DFT results

r2SCAN meta-GGA gives the (114) surface of HfNb2Mo in Immm a work function of 3.88 eV.

phonons at Γ and the response to a field (r²SCAN) predicts that Zn₅Te₄S in I4̄ (temperature: 900, bands: hse06, carriers: electrons, doping: 19) has a static permittivity, as AMSET was given it of 10.4 and a polar phonon's effective energy of 28 meV.

DFT-LDA gives Heusler Ni₂HfAl in Fm3̄m an energy of formation of -0.66 eV/atom. As measured, Ni2HfAl (Fm-3m) has a formation enthalpy of -232.8 kJ/mol (high-temperature direct synthesis calorimetry).

HSE06 hybrid DFT predicts that Ba₃Sr₄O₇ in Immm (remark: without LO-TO splitting) has a top optical phonon of 445 cm-1.

derived from displacements and Berry phases for the dielectric response (r²SCAN+U) gives spinel MnFe₂O₄ in Fd3̄m a mean frequency of the polar vibrations of 316 cm⁻¹.

DFT (PBEsol) gives LiBa₂Ag₃Bi₄ in P4̄m2 a bulk modulus of 48 GPa.

HSE06 hybrid DFT gives B₂AsP in P4̄m2 a volume of 12.5 Å³/atom.

r2SCAN meta-GGA gives NaMnAs in P4/nmm a bulk modulus of 40 GPa.

r²SCAN+U predicts that double perovskite Sm₂MgTiO₆ has a volume of 11.7 Å³/atom.

r2SCAN meta-GGA gives Y₃Au₄Ga₇ in C2/m a density of 9.61 g/cm³, an energy above competing phases of 2 meV/atom, a cohesive energy of 3.96 eV/atom and a states at Fermi level of 0.28 per eV per atom.

r²SCAN+rVV10 gives AgCdVO₄ in Pnma a shear modulus of 32 GPa and a Young's modulus of 88 GPa.

Boltzmann equation in r²SCAN, with O's mass set to 4 gives Ga₂GeO₅ in I4₁/amd (temperature: 300, mass of: O, mass: 4.0) a mean lattice thermal conductivity at 300 K by the Boltzmann equation in r2SCAN, with one element's mass changed of 6.21 W/(m K), a lattice thermal conductivity in its best direction at 300 K by the Boltzmann equation in r2SCAN, with one element's mass changed of 8.05 W/(m K), a lattice thermal conductivity in its worst direction at 300 K by the Boltzmann equation in r2SCAN, with one element's mass changed of 2.53 W/(m K), a ratio of the best direction's lattice thermal conductivity to the worst's at 300 K by the Boltzmann equation in r2SCAN, with one element's mass changed of 3.19, a mean lattice thermal conductivity with one isotope of each element at 300 K by the Boltzmann equation in r2SCAN, with one element's mass changed of 6.26 W/(m K) and a mean width of the phonons, as a share of their frequency, at 300 K by the Boltzmann equation in r2SCAN, with one element's mass changed of 3.26 %.

Boltzmann equation in PBEsol predicts that Zn2NI in Pnma (temperature: 300) has a mean lattice thermal conductivity at 300 K by the Boltzmann equation in PBEsol of 1.53 W/(m K), a lattice thermal conductivity in its worst direction at 300 K by the Boltzmann equation in PBEsol of 1.32 W/(m K), a ratio of the best direction's lattice thermal conductivity to the worst's at 300 K by the Boltzmann equation in PBEsol of 1.41, a mean width of the phonons, as a share of their frequency, at 300 K by the Boltzmann equation in PBEsol of 5.60 % and a share of the lattice thermal conductivity that is tunnelling between modes at 300 K by the Boltzmann equation in PBEsol of 18.00 %.

HSE06 hybrid DFT predicts that TaO(PO₄) in Pnma has a calculated least direct gap of 4.60 eV and a calculated band gap with spin-orbit coupling of 4.55 eV.

r2SCAN meta-GGA gives Ir2HfSi in Pnma a volume of 15.4 Å³/atom.

r²SCAN+rVV10 gives Zn₃BeSe₄ in I4̄2m a shear modulus of 35 GPa and a Young's modulus of 90 GPa.

r²SCAN's bands fitted to HSE06's (with spin-orbit coupling) predicts that BeCdSi2P4 in I-4 has a band gap of the bands used, in HSE06 with spin-orbit coupling of 2.02 eV.

HSE06 hybrid DFT gives DyTiSbO₆ in Pna2₁ (remark: 4f levels left out) a calculated least direct gap of 4.52 eV and a calculated band gap with spin-orbit coupling of 4.44 eV.

r2SCAN meta-GGA gives Sc₃Rh₅Si₂ in P4/mbm an energy of formation of -1.07 eV/atom.

r²SCAN+rVV10, with independent particles gives ScNi₄In in F4̄3m a film's extinction coefficient k at 193 nm of 1.89, a film's refractive index n at 193 nm of 1.01 and a thickness for an optical density of 3 at 193 nm of 60 nm.

r²SCAN+rVV10 gives TaNbW in Fmm2 a density of 14.85 g/cm³, an energy above competing phases of 45 meV/atom, a cohesive energy of 7.86 eV/atom and a states at Fermi level of 0.93 per eV per atom.

r2SCAN meta-GGA gives Sc5Ti3N8 in R-3m a phonon-limited resistivity at 300 K along the best direction of 15.57 μΩ cm.

r2SCAN meta-GGA predicts that PrAsTe in Pnma (remark: 4f moments left out) has a net moment of 0.00 μB/atom.

r2SCAN meta-GGA gives a (001) slab of MoCr₃ in Cmcm a work function of 4.56 eV.